| Compound | Space group | Case | Theory | Remark | Theoretical band gap [eV] | measured |
|---|---|---|---|---|---|---|
| Pt$_{4}$Zr$_{2}$HfGe$_{2}$Si$_{2}$ | Immm | - | HSEsol | - | 0.00 | - |
| InCuSc$_{2}$O$_{5}$ | P3m1 | - | LDA (VWN) | - | 0.00 | - |
| VTaGe | Imma | uniaxial strain ∥ [100]: -2.4% | LDA | - | 0.00 | - |
| Sc$_{2}$MgS$_{4}$ thiospinel | - | uniaxial strain ∥ [001]: +3% | PBE0 | - | 3.29 | unstrained Sc2MgS4 (Fd-3m): band gap 3.0 eV (powder, 300 K, optical) |
| RhCs$_{3}$F$_{6}$ | R$\bar{3}$ | - | GW (G₀W₀@HSE06) | - | 6.97 | - |
| SnCa$_{2}$Te$_{5}$ | Cm | fixed Ba$_{2}$SnTe$_{5}$ cell | AM05 | - | 0.00 | - |
| Ba2Pt6Si | C2/m | on the lattice of Ca2Pt6Si | HSE06 | - | 0.00 | - |
| MnScCsI$_{6}$ | P312 | - | LDA | - | 1.53 | - |
| RuTeCl | P1 | - | HSE06 | doubtful: the cells may differ in a second way, such as a distortion that only some of them made, so their differences needn't come from the stated change | 0.46 | - |
| In$_{2}$Ga$_{2}$P$_{3}$As | Cmm2 | P1 configuration | r2SCAN | - | 1.03 | - |
| CuAlSe2 | Pmm2 | - | PBEsol | - | 0.68 | CuAlSe2 (chalcopyrite, I-42d): band gap 2.67 eV |
| C$_{13}$H$_{10}$N$_{4}$Te$_{5}$ | C2 | -0.75% (010) biaxial strain | HSE06+D3 | - | 1.96 | - |
| FeGe2 | C2/m | - | HSEsol | - | 0.00 | FeGe2 (I4/mcm): band gap 0 eV (metallic, no gap) |
| RbCs$_{3}$OI$_{2}$ | Immm | - | DSH | - | 3.83 | - |
| Ni$_{9}$GeSb$_{2}$ | P4/mmm | uniaxial strain ∥ [001]: -2% | PBEsol | - | 0.00 | - |
| CH4N2S | Pmc21 | at 4 GPa | MVS | - | 3.69 | - |
| Al$_{3}$InBAs$_{5}$ | R3m | - | HSE06 | - | 0.30 | - |
| rock-salt SnS | - | - | PBEsol | - | 0.00 | SnS (orthorhombic distorted rocksalt): band gap 1.1 eV |
| YLuTi2O6 | P-3m1 | - | HSE06 | doubtful: a missing or small moment may come from starting with too little spin, or none | 0.00 | - |
| bcc Mo | - | uniaxial strain ∥ [001]: -2.4% | HSE06 | - | 0.00 | unstrained Mo (Im-3m): band gap 0 eV (a metal, no gap) |
| Pb$_{3}$Cd$_{2}$ZnV | C2/m | fixed VZnCd$_{2}$Ga$_{3}$ cell | HSE12 | - | 0.00 | - |
| A15 IrTi$_{3}$ | - | uniaxial strain ∥ [001]: +1% | LDA | - | 0.00 | unstrained IrTi3 (A15, Pm-3n): band gap 0 eV (a metal, no gap) |
| TaLaN$_{2}$O | Fmmm | uniaxial strain ∥ [100]: +3% | HSE03 | - | 1.25 | unstrained TaLaN2O (alloy, C2/m): band gap 1.9 eV (optical measurement) |
| ReRbO$_{4}$ | I4$_{1}$/a | (100) in-plane biaxial strain of +3%, no out-of-plane cell relaxation | PBEsol0 | - | 6.47 | - |
| InLaH$_{6}$ | R$\bar{3}$m | - | vdW-DF3-opt1 | - | 0.00 | - |
| RuTiZrPb$_{3}$O$_{9}$ | Amm2 | - | r2SCAN | - | 0.00 | - |
| Ga$_{2}$Hg$_{3}$O$_{6}$ | R$\bar{3}$c | - | HSE06 | - | 3.29 | - |
| 1T-VSe2 | P-3m1 | at 0.5 GPa | HSE06+D3(BJ) | - | 0.00 | - |
| Ga$_{2}$ZnY$_{3}$ | I4/mmm | +3% (001) biaxial strain | HSE06 | - | 0.00 | - |
| C$_{4}$H$_{6}$N$_{2}$O$_{4}$ | P$\bar{1}$ | - | PBE0 | - | 5.48 | - |
| Ga$_{2}$B$_{3}$N$_{5}$ | Cm | +0.75% (010) biaxial strain | r2SCAN | - | 3.35 | - |
| CBr$_{4}$N$_{2}$S$_{3}$ | Pna2$_{1}$ | at p = 3 GPa | HISS | - | 2.42 | - |